First-principles data

When unstrained Fe3YBa2O8 (P4/mmm) is measured, a = 3.917, c = 11.825 Å (295 K, neutron powder diffraction). Within r2SCAN meta-GGA, Fe3YBa2O8 [P4/mmm, No. 123] ((100)-plane biaxial strain: -0.75%) is found to have a lattice constant c of 11.83 Å, a density of 6.047 g/cm³, a mean distance to the nearest neighbour of 2.087 Å, a shortest distance from O to its first shell of neighbours of 1.841 Å, a longest distance from O to its first shell of neighbours of 2.187 Å and a strain normal to the (100) plane of 0.742 %.
Within HSE06 hybrid DFT, ZrCoGe [Pnma] (+2% uniaxial strain along [010]) is found to have a computed band gap of 0.00 eV.
Ga2Gd5P [Amm2, No. 38] was studied in PBE+U, where its volume equals 26.1 Å³ per atom.
Pb3Ta3C4Ge2 [Pmm2, No. 25] was studied in r2SCAN meta-GGA (remark: doubtful: it includes the strain energy of another functional's geometry), where its energy of formation equals 0.87 eV per atom.